Crystal	Symmetry	System	Theory	Remark	Result	experiment
Dy₄CrCd	F-43m	-	PBE	-	lattice constant a 13.69 Å	-
SrPbRu₂O₆	I-42m	-	PBE	-	lattice constant a 5.571 Å; unit cell dimension c 8.071 Å; crystal density 7.860 g/cm^3; mean NN distance 2.121 Å	-
Mo2GaC MAX phase	P63/mmc	-1.2% biaxial strain in the (11-20) plane	r2SCAN	-	lattice constant a 3.045 Å; unit cell dimension c 12.91 Å; crystal density 8.664 g/cm^3; mean NN distance 2.253 Å; shortest bond length from Ga to its first coordination sphere 2.720 Å; first-shell Ga bond distance (max.) 3.099 Å	unstrained Mo2GaC (P63/mmc): a = 3.01, c = 13.18 Å (powder), density 8.79 g/cm³ (theoretical density from lattice parameters)
Pr₁₀Mn₃Sb₃	P-62m	-	PBE	-	lattice constant a 9.224 Å; unit cell dimension c 6.688 Å	-
MgI₂	R-3m	-1.6% biaxial strain in the (0001) plane	PBE+D3(BJ)	-	lattice constant a 4.058 Å; unit cell dimension c 20.72 Å; crystal density 4.688 g/cm^3; mean NN distance 2.895 Å; shortest bond length from I to its first coordination sphere 2.895 Å; first-shell I bond distance (max.) 2.895 Å	unstrained MgI2 (P-3m1): density 4.43 g/cm³ (298 K)
Ti₂Ni₂GeSi	P2₁/m	+0.5% biaxial strain in the (010) plane	r2SCAN	-	lattice constant a 6.215 Å; lattice constant b 3.663 Å; unit cell dimension c 7.078 Å; crystal density 6.469 g/cm^3; mean NN distance 2.409 Å; shortest bond length from Ni to its first coordination sphere 2.285 Å	-
α-PbO2-type GeO₂	Pbcn	-	PBE	-	lattice constant a 4.375 Å; lattice constant b 5.410 Å; unit cell dimension c 4.840 Å; crystal density 6.067 g/cm^3; mean NN distance 1.897 Å; shortest distance between germanium and a neighbouring atom 1.897 Å	GeO2 (amorphous, glass): density 3.65 g/cm³
Ba₂TiSnO₆	P4/mmm	-2% biaxial strain in the (001) plane	PBE	-	lattice constant a 5.687 Å; unit cell dimension c 4.187 Å; crystal density 6.587 g/cm^3; mean NN distance 2.172 Å; shortest bond length from Ba to its first coordination sphere 2.844 Å; first-shell Ba bond distance (max.) 2.903 Å	-
HfZrO₄	Pmmn	-	PBE	-	lattice constant a 3.605 Å; lattice constant b 3.606 Å; unit cell dimension c 10.51 Å; crystal density 8.113 g/cm^3; mean NN distance 2.071 Å; shortest bond length from O to its first coordination sphere 2.066 Å	-
Sn₂Si₃C₂Ge₃	R3m	-	PBE	-	lattice constant a 3.790 Å; unit cell dimension c 47.28 Å; crystal density 4.773 g/cm^3; mean NN distance 2.185 Å	-
ScCu2	I4/mmm	+1.6% biaxial strain in the (001) plane	PBE	-	lattice constant a 3.367 Å; unit cell dimension c 8.256 Å; crystal density 6.104 g/cm^3; mean NN distance 2.719 Å; shortest bond length from Sc to its first coordination sphere 2.720 Å; first-shell Sc bond distance (max.) 2.766 Å	-
cubic CoO	Fm-3m	-	PBEsol	not the ground state	lattice constant a 4.178 Å; crystal density 6.824 g/cm^3; mean NN distance 2.089 Å	a = 4.26 Å (experimental column of Table I), density 6.438 g/cm³ (NaCl structure)
Ni₂Ge	P6₃/mmc	+2% uniaxial strain along [0001]	PBEsol	-	lattice constant a 3.959 Å; unit cell dimension c 5.117 Å; crystal density 9.085 g/cm^3; mean NN distance 2.377 Å; shortest bond length from Ni to its first coordination sphere 2.286 Å; first-shell Ni bond distance (max.) 2.619 Å	unstrained Ni2Ge (NiAs type, P63/mmc): a = 3.96 Å
HfTi₃Si₈	Pmm2	-	PBEsol	-	lattice constant a 3.551 Å; lattice constant b 3.577 Å; unit cell dimension c 13.63 Å; crystal density 5.244 g/cm^3; mean NN distance 2.504 Å	-
KNaH₂S₂	Pm	-	PBE	doubtful	lattice constant a 4.230 Å	-
LaBiFe2O6	R32	-	PBEsol	-	lattice constant a 5.461 Å; unit cell dimension c 13.01 Å; crystal density 8.239 g/cm^3; mean NN distance 2.031 Å; shortest bond length from Fe to its first coordination sphere 1.932 Å; first-shell Fe bond distance (max.) 1.952 Å	-